DFT results

* CdBeGeSO₃ [P1]: DFT-r2SCAN D_calc 4.571 g/cm^3, average distance from each atom to its closest neighbor 1.788 Å, a-axis length 4.667 Å, b lattice parameter 4.939 Å, c-axis lattice parameter 5.352 Å, mean separation ⟨d⟩ between oxygen and its 2 closest neighbors 1.670 Å
* Au₃PdSc₂ [P4mm]: DFT-HSE06 mean atomic volume 18.0 Å^3/atom
* Al₂In₂N₃P [Cm], uniaxially strained by +1.5% along [001]: DFT-r2SCAN mean atomic volume 15.2 Å^3/atom
* rhombohedral aluminum carbide, uniaxially strained by -1.5% along [1-100]: PET-OMat-S (machine-learned potential) mean atomic volume 11.6 Å^3/atom; vs experiment: unstrained Al4C3 (R-3m): volume = 11.42 Å³/atom (diffraction)
* K₂SeSO₈ [P1]: DFT-PBEsol ΔHf -1.28 eV per atom
* Sr₂TeBr₂ [R-3m], uniaxially strained by +2.25% along [0001]: DFT (LDA) (remark: without LO-TO splitting) top zone-centre optical mode 163 cm-1
* zinc sulphide [P3m1], +0.8% isotropic strain within the (0001) plane: r2SCAN+D3(BJ) average electronic part of the relative permittivity 5.404, n_avg (long-wavelength limit, mean over directions) 2.325, signed birefringence (nε − nω) -0.001; vs experiment: unstrained ZnS (phase not stated): electronic permittivity = 5; unstrained ZnS (wurtzite, P63mc): size of the birefringence = 0.02; unstrained ZnS (zincblende, F-43m): refractive index = 2.36 (single crystal, n0)
* Ga₄B₃As₇ [R3m]: DFT-PBEsol Hill shear modulus 58.17 GPa, Young's modulus (Voigt–Reuss–Hill average) 142.8 GPa, elastic stiffness c11 160.7 GPa, elastic stiffness c12 46.77 GPa, elastic stiffness c13 41.10 GPa
* InKO₂ [R-3m]: r2SCAN+D4 static k value 9.6
* AgNa₂Au [I-4m2]: PET-MAD-S 1.6 (machine-learned potential) ω_max(Γ) of the simulation cell 213.8 cm-1
* Zn₃Mg₂S₃Se₂ [Cm]: BLYP excess enthalpy over a mechanical mixture of Cm Zn₅S₃Se₂ and Cm Mg₅S₃Se₂ 17.77 meV/atom
* Hf2CO [P4/nmm]: GAM mean atomic volume 12.3 Å^3/atom